Ga1 La3 (space group No. 123) by r²SCAN -> calculated band-gap energy 0.00 eV; vs experimental value: Ga1 La3 (Cu3Au type, Pm-3m): band gap = 0 eV (a metal, no gap)
Cr10 Re1 W1 (space group No. 2), +3% biaxial strain in the (001) plane by HSEsol -> calculated band-gap energy 0.00 eV
Co1 Rh4 (space group No. 87) by HSE -> bulk elastic modulus 219 GPa
Zr3Al4 (space group Immm) by r²SCAN -> DOS within ~0.2 eV of E$_F$ 0.379 states/eV per atom
Ag1 Cd1 Y2 (space group No. 123), +1.2% biaxial strain in the (001) plane by r²SCAN -> volume 25.2 Å³/atom
ordered Cd$_{0.75}$Zn$_{0.25}$S$_{0.5}$Te$_{0.5}$ (space group No. 156) by r²SCAN -> Debye temperature from elastic constants 198.1 K
Rb2 Sn1 Te4 Zn1 (space group No. 121), on the lattice of Rb2CdSnTe4 by GGA-PBEsol -> bulk elastic modulus 16 GPa
B2 S1 Sb1 Zr4 (space group No. 187) by r²SCAN -> volumetric mass density 6.302 g/cm^3, mean distance to the closest neighbouring atom 2.525 Å, lattice parameter along the a axis 3.527 Å, cell parameter along the c axis 13.21 Å, average of the 6 shortest interatomic distances from the B site 2.413 Å
Ge2 Hf1 Ta1 W2 (space group No. 99) by MS-B86bl -> heat of formation -0.21 eV/atom
Al4 Co1 Cu4 Ni1 (space group No. 8) by GGA-PBEsol -> volume 12.9 Å³/atom
monoclinic LaTaO$_4$ by MACE-MPA-0 (machine-learned potential) -> ΔE relative to Pbca -25.13 meV atom⁻¹
Cs2 Cu2 Hf1 Se4 (space group No. 1) by r²SCAN -> total energy minus that of the C222 configuration in which 100% of pairs are unlike 103.9 meV atom⁻¹
C$_6$H$_2$B$_2$Cl$_2$O$_4$ (space group No. 2), at 4 GPa by r2SCAN+D3(BJ) -> lattice parameter along the a axis 4.073 Å, b lattice parameter 6.426 Å, cell parameter along the c axis 7.021 Å, volumetric mass density 2.249 g/cm^3, mean distance to the closest neighbouring atom 1.343 Å, minimum distance from B to its nearest neighbors 1.376 Å; vs experimental value: C6H2B2Cl2O4 (P-1): a = 4.411, b = 6.761, c = 7.515 Å (100 K, diffraction, on the paper's own axes)
TiNi2Pt (space group P4/mmm), +3% biaxial strain in the (001) plane by r²SCAN -> volume 13.1 Å³/atom
C$_{12}$H$_4$N$_4$S$_3$ (space group No. 33) by r2SCAN+D3(BJ) (remark: doubtful: two programs disagree under rVV10) -> lattice parameter along the a axis 7.169 Å; vs experimental value: a = 7.227, b = 18.902, c = 8.36 Å (173 K, diffraction, on the paper's own axes)
Cs2KRhF6 (space group Fm-3m) by MS2 -> heat of formation -2.39 eV/atom
rock salt SnTe, +0.5% uniaxial strain along [111] by PET-OMat-S (machine-learned potential) -> elastic strain energy 0.080 meV atom⁻¹, uniaxial tensile stress (negative in compression) 0.155 GPa
Cr2 Hf1 S8 Zr2 (space group No. 12) by GGA-PBEsol -> volume 18.8 Å³/atom
Ge1 Li1 Lu1 Pd1 (space group No. 216) by MACE-MPA-0 (machine-learned potential) -> Hill-averaged shear modulus G$_H$ 38.83 GPa, modulus of elasticity (Hill average) 103.3 GPa, elastic constant C$_{11}$ 129.7 GPa, elastic constant C$_{12}$ 87.43 GPa, elastic constant C$_{44}$ 58.27 GPa, Poisson's ratio from the Hill-averaged bulk and shear moduli 0.330
Mo5 Nb3 (space group No. 123) by SG4 -> volume 16.1 Å³/atom
C3 P1 Ta4 (space group No. 166) by GGA-PBEsol -> lowest optical phonon frequency at Γ (imaginary shown as negative) 76.56 cm-1
C$_6$H$_{12}$CuN$_2$O$_8$ (space group No. 2) by rVV10 -> Hill-averaged shear modulus G$_H$ 8.44 GPa, modulus of elasticity (Hill average) 22.11 GPa, maximum atom-resolved spin moment 0.615 μ_B, Poisson's ratio from the Hill-averaged bulk and shear moduli 0.310
Al3 B2 N6 Y1 (space group No. 156), at 10 GPa by SCAN -> volume 9.5 Å³/atom
Nb3Co (space group P4/mmm) by v2-sregTM -> net magnetization 0.29 μB per atom
Se2 Ta1 (space group No. 160), at 6 GPa by optB88-vdW -> volume 20.7 Å³/atom; vs experimental value: Se2 Ta1 (P63/mmc) at ambient pressure: volume = 21.67 Å³/atom (diffraction)
B3 In1 N2 P2 (space group No. 25), -3% biaxial strain in the (010) plane by r2SCAN+rVV10 -> reflectivity at 589 nm 30.98 %, n at 589 nm 3.070, Im(ñ) at 589 nm 1.108, n at 193 nm 1.987, Im(ñ) at 193 nm 0.885
Ba1 In2 Mn2 (space group No. 139) by GGA-PBEsol (remark: without LO-TO splitting) -> highest Γ-point phonon frequency 166 cm-1
Cu5 F4 H1 (space group No. 166) by vdW-DF -> calculated band-gap energy 0.00 eV
Pt3S3Se2Te (space group P3m1) by HSE06+D3(BJ) -> DOS within ~0.2 eV of E$_F$ 0.351 states/eV per atom
Fe3 In1 (space group No. 194) by r²SCAN -> volume 14.1 Å³/atom
Cr1 Mn1 Ti2 Zr2 (space group No. 63) by HISS (remark: doubtful: it relaxed to a cell whose proportions differ from the given one's by over 8%) -> DOS within ~0.4 eV of E$_F$ 0.609 states/eV per atom
In2 S3 (space group No. 11) by GGA-PBEsol -> bulk elastic modulus 38 GPa; vs experimental value: In2 S3 (I41/amd): bulk modulus = 57 GPa (powder, 300 K, synchrotron X-ray diffraction in a diamond anvil cell)